Computed values

Within DFT (PBEsol), ordered Al0.5In0.5O (I4mm) (uniaxially strained by +1% along [110]) is found to have a static permittivity of 10.1. Within r2SCAN+D3(BJ)-ATM, AlB2N2P (P3m1) is found to have a volume of 10.4 Å³ per atom. ordered Ga2Te2.5Se0.5 (P1) was studied in DD-RSH-CAM, where its calculated band gap equals 1.67 eV. Within rVV10, HfMoS3Te (P3m1) (under an applied pressure of 4 GPa) is found to have a volume of 20.4 Å³ per atom. Be2Cd2ZnHgS6 (Cm) (strained +0.75% in shear between [100] and [010]) was studied in DFT (r2SCAN), where its mean distance to the nearest neighbour equals 2.280 Å, its shortest distance from Cd to its first shell of neighbours equals 2.475 Å and its longest distance from Cd to its first shell of neighbours equals 2.535 Å. TiPt5P (P4/mmm) was studied in HISS, where its volume equals 14.9 Å³ per atom. Within optB86b-vdW, BaSrPt2Ge6 (Amm2) (uniaxially strained by -0.5% along [001]) is found to have a density of states within about 0.2 eV of the Fermi level of 0.327 states/eV per atom. Ba2SrO3 (Immm) (+3% uniaxial strain along [010]) was studied in r2SCAN+D3(BJ)-ATM, where its mean electronic relative permittivity equals 3.778 and its long-wavelength refractive index (mean over directions) equals 1.944. Within DFT (LDA), Lu2Ge2O7 (C2/m) is found to have a calculated band gap of 3.76 eV. ordered In0.8Ga0.2As (Imm2) (uniaxially strained by -2% along [100]) was studied in DFT (r2SCAN) (remark: without LO-TO splitting), where its top optical phonon equals 248 cm⁻¹. In experiments on unstrained In0.8Ga0.2As (alloy, F-43m), the highest zone-centre phonon is 250 cm⁻¹ (far-infrared reflectivity). Within DFT (r2SCAN), Ba2NF (R-3m) (under biaxial strain of +0.8% in the (0001) plane) is found to have a strain normal to the (0001) plane of -0.781 %. Within PET-OMAD-S+D3(BJ) (machine-learned potential), In3Ga3P5Bi (Cm) is found to have an energy of formation of -0.14 eV per atom. NbRh2Al (Fm-3m) was studied in DFT (LDA), where its density of states within about 0.2 eV of the Fermi level equals 1.239 states/eV per atom and its mean Fermi velocity equals 2.187 10⁵ m/s. Within hybrid DFT (HSE06), ZnIn2SiN4 (I-42m) is found to have a calculated smallest direct gap of 2.286 eV. Within GW (G0W0 from HSE06), InSeH (P1) is found to have a calculated smallest direct gap of 2.658 eV. Within PET-OMAD-S (machine-learned potential), CuGeSb (P213) is found to have an energy of formation of 0.12 eV per atom. Within r2SCAN+SOC, Hf2InC (R3m) is found to have a volume of 17.6 Å³ per atom. Within hybrid DFT (HSE06), LiYS2 (I4_1/amd) is found to have a calculated band gap of 2.94 eV. CsRb2TcO4 (I-4) was studied in r2SCAN+rVV10 (remark: doubtful: it relaxed to a cell whose proportions differ from the given one's by over 8%), where its volume equals 21.6 Å³ per atom. NiCoS2 (P-4m2) (+1.5% axial strain along [100] at fixed cross-section) was studied in rVV10, where its mean distance to the nearest neighbour equals 2.233 Å, its shortest distance from S to its first shell of neighbours equals 2.233 Å and its longest distance from S to its first shell of neighbours equals 2.238 Å. Within hybrid DFT (HSE06), InGa2BAs4 (Cm) is found to have a volume of 21.6 Å³ per atom. Within DFT (PBEsol), HfTaRh6 (P4/mmm) is found to have a lowest optical phonon at the zone centre (negative if imaginary) of 117.1 cm⁻¹, a resistivity from phonons at 300 K (in the basal plane) of 8.427 μΩ cm, a resistivity from phonons at 300 K (along c) of 9.028 μΩ cm, an electron-phonon coupling constant λ of 0.249 and an electrons' mean free path at 300 K of 11.79 nm. Within PBEsol+DMFT, In3NbTe2 (I4/mmm) is found to have a largest lasting moment of a d shell in the paramagnet of 0.692 μB, a largest instantaneous moment of a d shell of 1.912 μB and a mass enhancement of the quasiparticles of 1.258. Within DFT (r2SCAN), TaNbPd10 (C2/m) is found to have a lowest optical phonon at the zone centre (negative if imaginary) of 71.84 cm⁻¹.